First-principles data

We ran HSE06+D3(BJ) on Ti2VS2Se4 in P3m1 and found that its density of states within about 0.2 eV of the Fermi level is 0.065 states/eV per atom, its spin polarisation near the Fermi level is 36.90 % and its largest spin moment on one atom is 1.297 μB.
When Ba3WO6 (tribarium tungstate) in Fm-3m (15 GPa) is calculated with r²SCAN (remark: doubtful), the hole mass (harmonic mean over directions) is 0.672 m_e.
We ran rev-vdW-DF2 on AsSeBr in P63mc and found that its mean electron mass is 0.40 electron masses.
When PtMnFe2 in Fm-3m is calculated with WC, the density of states within about 0.2 eV of the Fermi level is 0.767 states/eV per atom, the mean Fermi velocity is 3.070 10⁵ m/s, the spin polarisation near the Fermi level is -44.47 % and the largest spin moment on one atom is 3.081 μB.
When InCuGeS4 in I-4 is calculated with PET-OMAD-S+D3(BJ) (machine-learned potential), the bulk modulus is 46 GPa.
We ran DD-RSH-CAM on Sn2Ge3O8 in C2/m and found that its calculated band gap is 5.2 eV.
When SnBePAs in Cc is calculated with PBE0, the calculated band gap is 2.0 eV.
We ran GGA-PBEsol on Sn7Ni2La3 in Cmmm ([010] axis strained uniaxially by -0.8%) and found that its volume is 24 Å³ per atom.
We ran HSE on Sn2AgNi in P21/m ([010] axis strained uniaxially by -1.5%) and found that its density of states within about 0.2 eV of the Fermi level is 0.294 states/eV per atom, its energy relative to the unstrained cell is 0.682 meV/atom and its uniaxial stress, positive in tension is -0.440 GPa.
We ran PET-OMat-S (machine-learned potential) on Ga6InP4As3 in R3m and found that its lowest optical phonon at the zone centre (negative if imaginary) is 34.44 cm⁻¹.
When HfSSe in P63mc (+0.75% uniaxial strain along [1-100]) is calculated with rSCAN, the calculated band gap is 1.1 eV.
When Ga2Al4IrCe in P4/mmm (+2.25% [110]/[001] shear strain) is calculated with vdW-DF2, the calculated band gap is 0.0 eV.
We ran SevenNet-l3i5 (machine-learned potential) on YGa2Sb in P4/mmm and found that its volume is 23 Å³ per atom.
We ran rVV10 on WNb4Se10 in R3m and found that its energy of formation is -0.7 eV per atom.
When As4Se2S3 in C2/c is calculated with DFT-LDA, the median energy of the optical transitions is 3.285 eV.
We ran GGA-PBEsol on UB2C in Pmma and found that its volume is 10 Å³ per atom.
We ran HSE03 on Ga2CuPdCa in I-4m2 (2.5 GPa) and found that its calculated band gap is 0.0 eV.
When ZnAl2Te4 (zinc aluminum telluride) in P-42m is calculated with r²SCAN, the energy of formation is -0.6 eV per atom.
We ran r²SCAN on tetragonal triuranium silicide and found that its density of states within about 0.2 eV of the Fermi level is 1.812 states/eV per atom and its energy relative to the Fmmm structure is -0.310 meV/atom.
We ran r²SCAN on CuCo4Ti5 in P4/mmm (remark: doubtful: it includes the strain energy of another functional's geometry) and found that its energy of formation is -0.3 eV per atom.
We ran mBEEF on Pt3Ti2S4Se6 in P3m1 (4 GPa) and found that its calculated band gap is 0.0 eV.
We ran vdW-DF-C09 on NbNaS2 in P-6m2 and found that its bulk modulus is 85 GPa.
When Zr4Co3NiSi4 in Pm is calculated with r²SCAN, the lattice constant a is 6.464 Å, the lattice constant b is 3.824 Å, the lattice constant c is 7.127 Å, the density is 6.718 g/cm³, the mean distance to the nearest neighbour is 2.459 Å and the β of the conventional cell is 90.17 °.
In experiments on PbGe4O9 (C2), the volume is 12.59 Å³/atom (diffraction). We ran HSE on PbGe4O9 in C2 and found that its volume is 13 Å³ per atom.